| compound | space group | case | method | remark | result | experiment |
|---|---|---|---|---|---|---|
| hexagonal Ni$_{7}$Al$_{2}$Pb$_{2}$ | P$\bar{6}$m2 | - | LDA | - | theoretical band gap 0.00 eV | - |
| trigonal HgBe$_{3}$S$_{3}$Se | P3m1 | - | PBEsol | - | elastic Debye temperature 376.3 K | - |
| Ga6Te3Se2S | - | sheet, +3% uniaxial strain along a shortest lattice vector | PBE | - | energy relative to the unstrained cell 5.013 meV/atom; uniaxial stress, positive in tension 1.642 N/m | - |
| orthorhombic HfZr$_{3}$O$_{8}$ | Amm2 | (001) biaxial strain, ε$_{∥}$ = -1.5%, ε$_{⊥}$ = 0 | PET-OMat-S+D3(BJ) (machine-learned potential) | - | energy relative to the unstrained cell 9.498 meV/atom; mean in-plane stress, positive in tension -9.310 GPa | - |
| trigonal ScLuO$_{3}$ | P3m1 | +2.4% equibiaxial strain in (0001) | PBEsol | - | lowest optical phonon at the zone centre (negative if imaginary) 150.0 cm⁻¹; mean electronic relative permittivity 4.802; long-wavelength refractive index (mean over directions) 2.191; birefringence (extraordinary less ordinary index) -0.041 | - |
| 2H-Si | - | - | LDA | - | mean electron effective mass 0.26 m_e | Si (phase not stated): electron mass = 0.19 m_e (smallest effective mass) |
| trigonal Zn$_{6}$S$_{5}$Se | P3m1 | - | PBEsol | - | formation energy -0.78 eV/atom | - |
| hexagonal V$_{4}$ZnC$_{3}$ | P6$_{3}$/mmc | - | TPSS | doubtful: it includes the strain energy of another functional's geometry | formation energy -0.52 eV/atom | - |
| orthorhombic ZrGe$_{3}$O$_{8}$ | C222 | +1% equibiaxial strain in (001) | GLLB-SC | - | theoretical band gap 4.23 eV | - |
| cubic Mg$_{3}$Y$_{2}$As$_{4}$ | P$\bar{4}$3m | -0.75% equibiaxial strain in (001) | LDA | - | theoretical smallest direct gap 1.596 eV | - |
| monoclinic Ti$_{2}$IrNiSi$_{2}$ | P2$_{1}$/m | uniaxial strain ε = -1.5% along [001] | r²SCAN | - | volume 13.7 Å³/atom | - |
| Zr2NbN3 | I4/mmm | +0.5% uniaxial strain along [001] | PBEsol | - | density of states within about 0.2 eV of the Fermi level 0.403 states/eV per atom | - |
| In3GaO6 | R3 | - | PBE | - | lattice constant a 5.441 Å; lattice constant c 14.41 Å; density 6.880 g/cm³; mean distance to the nearest neighbour 2.073 Å; shortest distance from O to its first shell of neighbours 1.994 Å; longest distance from O to its first shell of neighbours 2.305 Å | - |
| cubic Pt$_{2}$MnGa | Fm$\bar{3}$m | lattice fixed to that of Co$_{2}$MnGa | r²SCAN | - | net magnetic moment 0.99 μB/atom | - |
| orthorhombic CaTi$_{2}$O$_{4}$ | Cmcm | uniaxial strain ε = -0.8% along [010] | PBE | - | volume 10.9 Å³/atom | unstrained CaTi2O4 (Cmcm): volume = 10.87 Å³/atom (diffraction) |
| cubic Mg$_{6}$FeNiO$_{8}$ | Fm$\bar{3}$m | - | PBE | not the ground state | volume 9.6 Å³/atom | - |
| trigonal GeSi$_{3}$ | P3m1 | - | r²SCAN | - | theoretical smallest direct gap 1.012 eV | - |
| beta-Si$_{3}$N$_{4}$ | - | - | PET-OMat-S+D3(BJ) (machine-learned potential) | - | energy relative to the P31c structure 0.82 meV/atom | - |
| trigonal Mo$_{3}$IrPt$_{2}$Si$_{3}$ | P3m1 | - | PBE | - | formation energy -0.18 eV/atom | - |
| monoclinic ZrPtS$_{4}$ | C2/m | uniaxial strain ε = +1.6% along [001] | PBE0@PBE | - | theoretical smallest direct gap 2.225 eV | - |
| chalcopyrite CuAlSe$_{2}$ | I$\bar{4}$2d | -1.5% equibiaxial strain in (001) | PBEsol | - | strain normal to the (001) plane 1.862 % | - |
| trigonal TiMoS$_{3}$Se | P3m1 | +0.75% equibiaxial strain in (0001) | GFN1-xTB (tight binding) | doubtful: it relaxed to a cell whose proportions differ from the given one's by over 8% | volume 18.3 Å³/atom | - |
| tetragonal Ba$_{2}$NbZrO$_{6}$ | P4/mmm | +6.75% [110]/[001] shear strain | PET-MAD-S 1.6 (machine-learned potential) | - | energy relative to the unstrained cell 17.71 meV/atom; shear stress 5.795 GPa | - |
| trigonal In$_{3}$GaSe$_{3}$S | P3m1 | -1% equibiaxial strain in (0001) | PBE+D3(BJ) | - | theoretical smallest direct gap 0.590 eV | - |